GGA-PBEsol predicts that AlNb2Mo3Co7 [R3m, no. 160] has a near-Fermi-level density of states (DOS, window half-width ≈ 0.4 eV) of 1.182 states/eV per atom, a DOS spin polarization near E_F of -2.71 % and a maximum local spin moment of 0.606 Bohr magnetons.
revPBE gives Ag5Pb2O6 [P-31m, no. 162] a near-Fermi-level density of states (DOS, window half-width ≈ 0.4 eV) of 0.114 states/eV per atom.
non-SCC DFTB+LJ (tight binding) predicts that h-BN [P6_3/mmc, no. 194] (under biaxial strain of -1.2% in the (0001) plane) (remark: doubtful) has a hole conductivity effective mass (directional harmonic mean) of 0.905 mₑ.
GGA-PBEsol gives a two-dimensional (2D) nanosheet of NbS2 a WF of 6.11 eV.
GGA-PBEsol gives ScAg4 [I4/m, no. 87] (at 8 GPa) a (V − V_0)/V_0 of -5.897 %.
LAK predicts that HfW2VO8 [P-4m2] (on the lattice of HfTi2VO8) has a near-Fermi-level density of states (DOS, window half-width ≈ 0.4 eV) of 0.363 states/eV per atom, a DOS spin polarization near E_F of 22.25 % and a maximum local spin moment of 2.023 Bohr magnetons.
WC predicts that ScGa2AlS6 [R3, no. 146] has a hole conductivity effective mass (directional harmonic mean) of 0.957 mₑ.
GGA-PBEsol predicts that La3Fe2AlO9 [Cmmm, no. 65] has a near-Fermi-level density of states (DOS, window half-width ≈ 0.4 eV) of 0.331 states/eV per atom, a DOS spin polarization near E_F of -58.23 % and a maximum local spin moment of 2.643 Bohr magnetons.
RPBE gives tetragonal PbTiO3 [P4mm, no. 99] a calculated minimum direct band gap of 2.296 eV.
MACE-MPA-0 (machine-learned potential) gives EuPb3 [P4/mmm, no. 123] a volume of 30.6 Å3/atom. When EuPb3 (Pm-3m) is measured, the volume is 29.74 Å³/atom (diffraction).
GGA-PBEsol gives CaLa2FeO6 [R-3, no. 148] (uniaxially strained by +0.5% along [0001]) a volume of 12.7 Å3/atom.
r²SCAN+D3(BJ) predicts that VReSTe3 [P3m1, no. 156] (at 1 GPa) has a volume of 22.1 Å3/atom.
GGA-PBE gives a two-dimensional (2D) nanosheet of Sn3S4Se2 (remark: doubtful) a CBM depth below vacuum of 5.24 eV.
GGA-PBEsol gives NbN [Fm-3m, no. 225] a unit cell dimension a of 4.378 Å, a ρ of 8.460 g/cc, a mean nearest-neighbour distance of 2.189 Å and a minimum distance from Nb to any other atom of 2.189 Å. Measurements on it find a = 4.4 Å (fcc) and a density of 8.4 g/cm³ (fcc, 298 K).
PBE+D3(BJ) gives CuSnO2 [P4mm] (+1.5% uniaxial strain along [100]) a volume of 15.0 Å3/atom.
LDA gives CrSb2 [Fdd2, no. 43] (+3% biaxial strain parallel to (010), zero out-of-plane strain) a net magnetic moment μ of 0.00 μB per atom. As measured, unstrained CrSb2 (I4/mcm) has a saturation moment per atom of 0.4 μB (saturation moment).
PBE+U gives Ag2CrTa6O18 [C2/m] a volume of 15.3 Å3/atom.
GGA-PBEsol predicts that MgAg2SiS4 [P1] has an E_form of -0.65 eV atom⁻¹.
r²SCAN gives Ca4ZnO5 [I4/mmm, no. 139] (uniaxially strained by +1.6% along [001]) a volume of 13.2 Å3/atom.
GGA-PBEsol predicts that Li2SnF6 [P-31m] (+1% uniaxial strain along [11-20], other dimensions held) has an effective mass of electrons of 0.79 mₑ.
GGA-PBEsol gives Ti2SnO6 [C2, no. 5] a volume of 18.6 Å3/atom.
GGA-PBEsol predicts that Na2NiO2 [P-3m1] has a volume of 13.6 Å3/atom. When Na2NiO2 (Cmc21) is measured, the volume is 11.84 Å³/atom (diffraction).
HSE06@PBE gives a sheet of Mo2SSe3 (+1.6% uniaxial strain along a shortest lattice vector) a calculated band gap of 2.07 eV.
PET-OMat-S (machine-learned potential) predicts that Hf6C5N [C2/m, no. 12] has a compression modulus of 240 GPa.